Computed values

Within PBEsol on HSE06 bands+SOC, hexagonal LiSr2AgSb2 (P-6m2) is found to have an electron mobility at 300 K (mean over directions) of 108.7 cm²/(V s), an electron mobility at 300 K (in the basal plane) of 142.2 cm²/(V s), an electron mobility at 300 K (along c) of 41.51 cm²/(V s), a hole mobility at 300 K (mean over directions) of 522.1 cm²/(V s), a hole mobility at 300 K (in the basal plane) of 704.4 cm²/(V s) and a hole mobility at 300 K (along c) of 157.5 cm²/(V s).
half-Heusler ScAuSn (F-43m) was studied in PBEsol, where its volume equals 22.0 Å³ per atom. In experiments on it, the volume is 22.04 Å³/atom (diffraction).
Within revTPSS, tetragonal tantalum phosphide (TaP) (I41md) (-1.6% uniaxial strain along [110]) is found to have an energy relative to the unstrained cell of 5.503 meV/atom and a uniaxial stress, positive in tension of -7.081 GPa.
Within PBEsol, AlB2-type titanium diboride (P6/mmm) (remark: doubtful: two programs disagree under PBEsol) is found to have a resistivity at 300 K of 6.4 μΩ cm. As measured, TiB2 (P6/mmm) has a resistivity of 6.7 μΩ cm (single crystal, 298 K, 16.5 and 90 deg to growth axis).
Within PBEsol, tetragonal Sr4PbS5 (I4/m) is found to have a formation energy of -1.89 eV per atom.
tetragonal Ag2AsPN4 (I-4) was studied in PET-OMAD-S (machine-learned potential), where its formation energy equals 0.20 eV per atom.
Within rVV10, monoclinic indium monoselenide (InSe) (C2/m) (-1.5% uniaxial strain along [001]) (remark: doubtful: it relaxed to a cell whose proportions differ from the given one's by over 8%) is found to have a volume of 27.7 Å³ per atom.
Within HSE06, trigonal Sn3Ge4C (P3m1) is found to have a density of states within about 0.2 eV of the Fermi level of 0.085 states/eV per atom.
NiAs-type TiAs (P63/mmc) (at 6 GPa) was studied in HSE06, where its volume equals 16.6 Å³ per atom.
trigonal Sc2InN3 (P-3m1) (-2.4% biaxial strain in the (0001) plane) was studied in evGW@r2SCAN, where its calculated smallest direct gap equals 3.520 eV.
rock-salt MgSe (Fm-3m) (-4.5% uniaxial strain along [111]) was studied in r2SCAN, where its lattice constant a equals 5.430 Å, its density equals 4.293 g/cm³, its mean distance to the nearest neighbour equals 2.715 Å, its shortest distance from Se to its first shell of neighbours equals 2.715 Å, its longest distance from Se to its first shell of neighbours equals 2.715 Å and its mean transverse strain equals 1.054 %. When unstrained MgSe (rock salt, Fm-3m) is measured, a = 5.462 Å and the density is 4.21 g/cm³.
Within r2SCAN, tetragonal Hf3RuCd2 (P4/mmm) is found to have a formation energy of -0.24 eV per atom.
monoclinic ordered TiSi0.5Ge0.5 (P2/m) was studied in PBEsol, where its density of states within about 0.2 eV of the Fermi level equals 0.586 states/eV per atom and its mean Fermi velocity equals 3.569 10⁵ m/s.
tetragonal lanthanum oxybromide (LaOBr) (P4/nmm) (at 1 GPa) was studied in optB88-vdW, where its calculated smallest direct gap equals 3.698 eV. Measurements on LaOBr (P4/nmm) at ambient pressure find an optical gap of 5.35 eV (powder, diffuse reflectance edge).
Within WC, monoclinic mercury(II) molybdate (HgMoO4) (C2/c) (+1.6% uniaxial strain along [100]) is found to have a calculated band gap of 1.72 eV.
tetragonal LiKMoO4 (I-4) was studied in r2SCAN, where its calculated band gap equals 5.02 eV.